compound & space group & case & observed & method & remark & volume per atom [Å³/atom] \\
\hline
SnRh$_{2}$Ba & #166 & - & - & MACE-MPA-0 (machine-learned potential) & - & 26.0 \\
Pt$_{3}$HfS$_{8}$ & #164 & (0001) plane strained biaxially by -1.5% & - & HSE06+D3(BJ) & - & 17.9 \\
Ga$_{2}$BNP$_{2}$ & #8 & - & - & MACE-MPA-0 (machine-learned potential) & - & 14.5 \\
NiRh$_{2}$HgC & #123 & - & - & PBEsol & - & 12.7 \\
ZnNiSc$_{2}$ & #225 & - & - & PBEsol & - & 16.6 \\
Nb$_{4}$Ti$_{2}$C$_{3}$ & #164 & - & - & LDA & - & 13.1 \\
ZnV$_{4}$C$_{2}$S & #187 & - & - & SevenNet-0 (machine-learned potential) & - & 11.6 \\
V$_{2}$YLaO$_{8}$ & #82 & (100) plane strained biaxially by -3% & - & r2SCAN & - & 12.3 \\
Mn4BC & I422 & - & - & r2SCAN & - & 8.4 \\
B20 MnSi & P213 & - & volume 11.82 Å³/atom (diffraction) & HSE06 & doubtful & 12.6 \\
Sb6S3Se2Te4 & Cm & at 3 GPa & - & optB88-vdW & - & 28.4 \\
Ti$_{4}$Bi$_{2}$O$_{11}$ & #12 & +0.5% [010] uniaxial strain & unstrained Ti4Bi2O11 (C2/m): volume 12.24 Å³/atom (diffraction) & PBEsol & - & 12.1 \\
ZrTe & #129 & - & ZrTe (P-6m2): volume 23.68 Å³/atom (diffraction) & SevenNet-l3i5 (machine-learned potential) & - & 26.9 \\
AlRuAs & P4/nmm & - & - & HSEsol & - & 15.4 \\
Au$_{3}$Pd & #69 & - & - & PBEsol & - & 16.3 \\
B$_{2}$AsP & #115 & - & - & HSE06 & - & 12.5 \\
GaTaZrC & #164 & - & - & PBEsol & - & 15.2 \\
inverse Heusler GaNiCo$_{2}$ & - & - & - & PET-OMat-S (machine-learned potential) & - & 11.5 \\
ZnCd3Se4 & P-43m & - & - & HSE06 & - & 27.4 \\
In$_{2}$LaCsBr$_{6}$ & #146 & - & - & r2SCAN+SOC & - & 42.9 \\
BiScO$_{3}$ & #9 & (100) plane strained biaxially by +1.5% & unstrained BiScO3 (C2): volume 13.73 Å³/atom (diffraction) & PET-OMat-S (machine-learned potential) & - & 14.4 \\
HgZnAu$_{2}$Cs$_{2}$Te$_{4}$ & #21 & - & - & rev-vdW-DF2 & - & 36.8 \\
ZnSc$_{3}$S & #221 & - & - & r2SCAN & - & 21.7 \\
ordered AlP$_{0.5}$As$_{0.5}$ & #31 & - & - & PBEsol & - & 21.6 \\
Pb3HgSn2S6 & C2/m & - & - & SevenNet-l3i5 (machine-learned potential) & - & 27.5 \\
LiCaRuGa3 & R3m & -0.75% biaxial strain in the (0001) plane & - & PBEsol & - & 17.0 \\
WNb$_{3}$ & #223 & - & - & r2SCAN & - & 17.8 \\
HfPbO$_{3}$ & #12 & - & HfPbO3 (Pbam): volume 14.10 Å³/atom (100 K, diffraction) & BLYP & - & 16.3 \\
AlNbO4 & Cmmm & -3% uniaxial strain along [100] & - & SCAN+rVV10 & - & 10.0 \\
Ti5Al & Cmmm & - & - & r2SCAN & - & 16.8 \\
RuCa$_{4}$ & #221 & - & - & PET-OMat-S (machine-learned potential) & - & 34.9 \\
K2PtS2 & Immm & - & volume 23.82 Å³/atom (diffraction) & LDA & - & 22.4 \\